First-principles data

- C₁₅H₁₁AsOS₂ (Cc): r2SCAN+rVV10 occupation n_2p per C atom 2.8, band center ε_2p − E_VBM of occupied C states -5.01 eV, occupation n_1s per H atom 0.7, band center ε_1s − E_VBM of occupied H states -6.23 eV, occupation n_4s per As atom 1.5, band center ε_4s − E_VBM of occupied As states -9.49 eV
- Pt4Si (P4/nmm): r²SCAN calculated electronic band gap E_g with SOC included 0.00 eV
- As₃Pd₅Sr (Cmcm): r²SCAN average net Bader charge per Sr atom 1.48 e, average net Bader charge per Pd atom -0.19 e, average net Bader charge per As atom -0.18 e
- MnNa₂Se₄Y (P2/m): r²SCAN Y 4d PDOS at E_F (states/eV/Y atom) 0.039, Mn 3d PDOS at E_F (states/eV/Mn atom) 0.39, Se 4p PDOS at E_F (states/eV/Se atom) 0.32
- Ca2AgF6 (P42/mnm): r²SCAN net spin moment 0.0 Bohr magnetons per atom
- ordered Ba₀.₅Ca₀.₅Ga (Pnma): r²SCAN product of resistivity and electron mean free path along the least favourable axis 124 ×10⁻¹⁶ Ω m²
- Sn₃Sr₂Zn₂ (Cmcm): r²SCAN average net Bader charge per Sr atom 1.34 e, average net Bader charge per Zn atom -0.09 e, average net Bader charge per Sn atom -0.83 e
- BaGeTe₃ (C2/m): r2SCAN+rVV10 calculated band gap 0.6 eV
- NaCuCo2Cl6 (C2/c): r2SCAN+U+rVV10 formation energy -1.1 eV/atom
- F₆Sn₂V (C2/c): r2SCAN+U electron effective mass for density of states calculations 1.9 mₑ, conduction-band effective DOS at 300 K 6.5e+19 cm⁻³, E(next same-spin CB) − E(lowest CB) 0.02 eV, hole density-of-states effective mass 33 mₑ, valence-band effective DOS at 300 K 4.7e+21 cm⁻³, splitting between the top valence band and the next same-spin band 0.01 eV
- barium imide (Cmcm): r²SCAN E_above_hull 0.0 meV/atom, E_coh 3.80 eV/atom, crystallographic density D_x 4.63 g/cm³
- RhSc₆Te₂ (P-62m): r²SCAN absorption cross section per unit volume of a small sphere in water from 400 to 700 nm 19 μm²/μm³, absorption cross section per unit volume of a small sphere in water from 700 to 1350 nm 6.1 μm²/μm³
- K2BaBr6 (P-1): r2SCAN+rVV10 modulus of the barium nuclear quadrupole coupling e²Qq/h 50.2 MHz, highest Ba NQR frequency 26.5 MHz
- Ni₂Sc₄Zn₅ (P2/m): r²SCAN real dielectric function ε_1(633 nm) -7.5, imaginary part of the dielectric function at 633 nm 14
- LaRh₆SiSn₃ (P-6m2): r²SCAN mean La Bader volume 21.1 Å³, mean Rh Bader volume 17.9 Å³, mean Sn Bader volume 17.8 Å³, mean Si Bader volume 9.8 Å³
- Cu₂Hf₃Ir (P-3m1): r²SCAN bulk modulus B 159 GPa
- LaBiO4 (I41/a): r²SCAN band gap pressure coefficient 6.3 meV/GPa, calculated derivative of the band gap with respect to ln V -0.70 eV, calculated slope of the minimum direct gap vs. ln(V/V_0) -1.87 eV, bulk modulus 110 GPa
- Al₄Au₄Ca (P4₂/nmc): r²SCAN ε_2 at 3 eV excluding the intraband (Drude) term 12, ε_2 at 5 eV excluding the intraband (Drude) term 4.8
- GeNiV (Pnma): r²SCAN log-log slope of magnetic moment versus volume 1.97, bulk modulus 155 GPa
- IrSc₄Zn₃ (P4/mmm), 193Ir Mössbauer resonance: r²SCAN Ir isomer shift relative to Ir metal 1.81 mm/s
- AgAu₂MgSr (I-4m2): r²SCAN reflectance at 450 nm 65 %, reflectance at 550 nm 70 %, reflectance at 633 nm 64 %, reflectance at 650 nm 66 %
- Cl₆MnNa₂Sn (R3): r2SCAN+U+rVV10 average net Bader charge per Na atom 0.88 e, average net Bader charge per Mn atom 1.47 e, average net Bader charge per Sn atom 1.35 e, average net Bader charge per Cl atom -0.76 e
- Au₇Cs₄Sn₂ (R-3m): r²SCAN average volume per atom 32 Å³/atom; vs lab value: volume = 30.41 Å³/atom (diffraction)
- Ag₂La₃Ru (Immm): r²SCAN average net Bader charge per La atom 1.27 e, average net Bader charge per Ru atom -1.74 e, average net Bader charge per Ag atom -1.04 e